DFT results

compound & space group & system & method & remark & result & experimental value \\
\hline
Pb1 Tl1 & R-3m & - & DFT (PBEsol) & - & total DOS at the Fermi energy 0.455 states/eV per atom; average Fermi velocity 11.78 10⁵ m/s; Hill-averaged shear modulus G$_H$ 7.35 GPa; E$_{Hill}$ 20.70 GPa; second-order elastic constant C$_{11}$ 51.84 GPa; second-order elastic constant C$_{12}$ 32.81 GPa & - \\
O9 Pb3 Sn1 Ti2 & Cmmm & - & SevenNet-0+D3(BJ) (machine-learned potential) & - & ΔH$_f$ -2.1 eV/atom & - \\
AlGa & P4/mmm & at 2 GPa & DFT (PBE) & - & (V − V$_0$)/V$_0$ -2.859 % & - \\
B4 ZnO & - & - & GW (G₀W₀@PBE) & - & theoretical bandgap energy 2.0 eV & band gap = 3.3 eV (hexagonal) \\
ZnCd3S4 & P-43m & - & MACE-MPA-0 (machine-learned potential) & - & Hill-averaged shear modulus G$_H$ 17.73 GPa; E$_{Hill}$ 47.96 GPa; second-order elastic constant C$_{11}$ 66.27 GPa; second-order elastic constant C$_{12}$ 48.00 GPa; second-order elastic constant C$_{44}$ 27.59 GPa; Poisson's ratio ν$_H$ in the Hill approximation 0.352 & - \\
InB3P2Sb2 & Pm & - & DFT (PBE) & - & density ρ 5.182 g/cc; mean nearest-neighbour distance 2.076 Å; unit cell dimension a 5.439 Å; b-axis lattice constant 3.351 Å; c 8.403 Å; cell angle beta (conventional cell) 108.7 deg & - \\
hexagonal CsMgCl$_3$ & P6$_3$/mmc & under biaxial strain of -0.5% in the (0001) plane & PBE0@PBE & - & theoretical bandgap energy 7.2 eV & unstrained CsMgCl3 (P63/mmc): band gap = 8.5 eV \\
O5 Ta2 & Cmmm & - & DFT (PBEsol) & - & unit cell dimension a 3.839 Å; b-axis lattice constant 13.01 Å; c 3.860 Å; density ρ 7.613 g/cc; mean nearest-neighbour distance 1.933 Å; minimum distance from Ta to its nearest neighbors 1.900 Å & O5 Ta2 (phase not stated): density = 8.2 g/cm³ (given as specific gravity) \\
Cd4 S6 Si1 & Cc & +4.5% shear deformation between [010] and [001] & GLLB-SC & - & m$_h$* (harmonic average over directions) 1.028 m₀ & - \\
Au4N3Br3 & C2 & - & r2SCAN meta-GGA & - & ΔH$_f$ 0.8 eV/atom & - \\
PbSeO3 & - & sheet & DFT (PBE) & - & m$_h$* (harmonic average over directions) 2.280 m₀ & - \\
Cl1 H2 Li2 Sb1 & Pm & under an applied pressure of 7.5 GPa & DFT (PBE) & - & density ρ 3.673 g/cc; mean nearest-neighbour distance 1.930 Å; (V − V$_0$)/V$_0$ -31.60 % & - \\
Nb1 O4 V1 & I-4m2 & - & DFT-LDA & - & magnetization M 0.3 μ_B/atom & - \\
Al1 Cu1 O2 & P3m1 & - & PW91 & doubtful: it includes the strain energy of another functional's geometry & ΔH$_f$ -1.6 eV/atom & - \\
Co2 Rh1 Ru1 & P3m1 & - & DFT (PBEsol) & - & unit cell dimension a 2.618 Å; c 8.170 Å; density ρ 11.02 g/cc; mean nearest-neighbour distance 2.483 Å; minimum distance from Co to its nearest neighbors 2.422 Å; distance from Co to its farthest first-shell neighbor 2.618 Å & - \\
Ga1 N3 Sc2 & P-3m1 & under biaxial strain of +1% in the (0001) plane & HSE06 hybrid DFT & - & theoretical E$_g$ (direct) 3.252 eV & - \\
Al3 Hf1 Ni3 Zr2 & Amm2 & - & DFT (PBE) & - & unit cell dimension a 3.507 Å; b-axis lattice constant 11.88 Å; c 6.894 Å; density ρ 7.146 g/cc; mean nearest-neighbour distance 2.577 Å; minimum distance from Hf to its nearest neighbors 2.702 Å & - \\
PbZnSe2 & P3m1 & at 4 GPa & DFT (PBE) & - & unit cell dimension a 4.003 Å; c 8.051 Å; density ρ 6.398 g/cc; mean nearest-neighbour distance 2.541 Å; minimum distance from Zn to its nearest neighbors 2.421 Å; distance from Zn to its farthest first-shell neighbor 2.510 Å & - \\
Be1 Ca3 F8 & Cmmm & - & AM05 & doubtful & m$_h$* (harmonic average over directions) 3.247 m₀ & - \\
half-Heusler TaFeSb & F-43m & - & DFT (PBEsol) & - & ΔH$_f$ -0.4 eV/atom & - \\
Al4 Mn1 Ni1 & I4/mmm & - & SevenNet-0 (machine-learned potential) & - & lowest zone-centre optic mode frequency (negative when imaginary) -65.14 cm-1 & - \\
Ni5Li4Ga & P4/m & - & DFT-LDA & doubtful: it includes the strain energy of another functional's geometry & ΔH$_f$ 0.0 eV/atom & - \\
Cd1 S2 Zn1 & R3m & - & HSE06@PBE & - & theoretical E$_g$ (direct) 2.381 eV & - \\
As4 Mo3 Ta1 & Fmm2 & - & DFT (PBE) & - & DOS within ~0.4 eV of E$_F$ 0.520 states/eV per atom; total-energy difference E − E(ordered Pmm2) 0.226 meV/atom & - \\
C1 Nb2 O1 & P-6m2 & - & LAK & - & DOS within ~0.2 eV of E$_F$ 0.085 states/eV per atom & - \\
Ag1 Al1 Cu2 & F-43m & under an applied pressure of 6 GPa & MS2 & - & DOS within ~0.2 eV of E$_F$ 0.256 states/eV per atom; average Fermi velocity 12.57 10⁵ m/s & - \\
In2GaAlN4 & P3m1 & +1% biaxial strain in the (0001) plane & GFN1-xTB (tight binding) & - & strain energy 1.254 meV/atom; average in-plane stress (σ$_{xx}$ + σ$_{yy}$)/2 (tensile > 0) 1.493 GPa & - \\
Hg1 S2 Zn1 & P-4m2 & - & HSE06 hybrid DFT & - & theoretical bandgap energy 1.6 eV & - \\
Zr$_2$CSn MAX phase & - & uniaxial strain ε = +0.8% along [11-20] & DFT (PBE) & - & volume per atom 18 A^3/atom & - \\
cubic perovskite SnHfO$_3$ & - & under an applied pressure of 3 GPa & GLLB-SC & - & theoretical bandgap energy 3.5 eV & - \\
Cu1 O1 S1 Zn1 & Pmmm & - & DFT (PBE) & - & density ρ 4.952 g/cc; mean nearest-neighbour distance 2.135 Å; unit cell dimension a 3.384 Å; b-axis lattice constant 3.650 Å; c 4.804 Å; mean distance between the zinc site and the 8 closest atoms 2.713 Å & - \\
Cr7 Mn1 O12 & R-3 & - & PBE+U & - & ΔH$_f$ -2.1 eV/atom & - \\